First-principles data

- Sr3Au8Sn3 (Pnnm): r2SCAN calculated energy band gap 0.00 eV
- Ag3CsSe2 (C2/m, No. 12): HSE06 calculated energy band gap 0.98 eV
- rock-salt YSb (Fm-3m): HSE06 calculated energy band gap 0.00 eV
- Ga2O7Si2 (P2_1/c, No. 14): PBE0 calculated energy band gap 6.57 eV
- Cu13Pt2 (P-1, No. 2): r2SCAN calculated energy band gap 0.00 eV
- AsKSe2 (Cc, No. 9): DD-RSH-CAM with spin-orbit coupling calculated energy band gap 2.83 eV
- RbSbSe2 (P-1, No. 2): r2SCAN calculated energy band gap 1.82 eV
- I8Mo3 (P2_1/c, No. 14): HSE06 calculated energy band gap 2.36 eV
- CaSbO3 (P21/c): HSE06 calculated energy band gap 2.50 eV
- CdZnGe2P4 (I-4), start: r²SCAN: GW (G0W0@r2SCAN) calculated energy band gap 1.88 eV
- Cd3GaO4 (Pmn21): HSE06 calculated energy band gap 0.00 eV
- FeGe3Lu8O20 (P1, No. 1): HSE06 calculated energy band gap 2.37 eV
- Al16CoGa8In7O48 (C2, No. 5): r2SCAN calculated energy band gap 0.67 eV
- NiSnF4 (C2/c): HSE06 calculated energy band gap 4.31 eV
- CaO6V2 (C2/m, No. 12): r2SCAN calculated energy band gap 2.94 eV
- PSnSr (P4/nmm, No. 129): r2SCAN+rVV10 calculated energy band gap 0.00 eV [experimental value: band gap 0 eV (a metal, no gap)]